Simulation summary

crystal, space group, system, method, result, expt.
wurtzite ZnS, P63mc, +2% biaxial strain in the (10-10) plane, vdW-DF-cx, "energy relative to the unstrained cell 6.285 meV/atom; mean in-plane stress, positive in tension 2.442 GPa", -
tetragonal Ge2 Hf1 Nb1 Sc2, P4̄m2, lattice parameters set to Sc₂TiNbGe₂ values, LDA+SOC, density of states within about 0.2 eV of the Fermi level 0.852 states/eV per atom, -
tetragonal As2 Cu1 Ge1, I4̄2d, -, optPBE-vdW, volume 23 Å³ per atom, -
Ta, Im-3m, "+2.4% uniaxial strain along [111], other dimensions held", GGA-PBEsol, resistivity from phonons at 300 K (in the basal plane) 14.34 μΩ cm; resistivity from phonons at 300 K (along c) 14.26 μΩ cm; electron-phonon coupling constant λ 1.018; electrons' mean free path at 300 K 3.297 nm, "unstrained Ta (Im-3m): resistivity = 12.45 μΩ cm (293 K), electron–phonon coupling constant = 0.65; unstrained Ta (bcc, Im-3m): resistivity = 12.3 μΩ cm"
monoclinic Ag1 O3 Te1, P2₁/m, -, GGA-PBEsol, volume 14 Å³ per atom, -
rhombohedral Si5 Sn3, R3m, at p = 4 GPa, BLYP, volume 26 Å³ per atom, -
tetragonal CaMoO₄ (calcium molybdate), I4₁/amd, -, GGA-PBEsol, bulk modulus 78 GPa, CaMoO4 (I41/a): bulk modulus = 80 GPa
MoN, P63/mmc, +0.75% uniaxial strain along [0001], BEEF-vdW, volume 10 Å³ per atom, unstrained MoN (P63mc): volume = 10.01 Å³/atom (diffraction)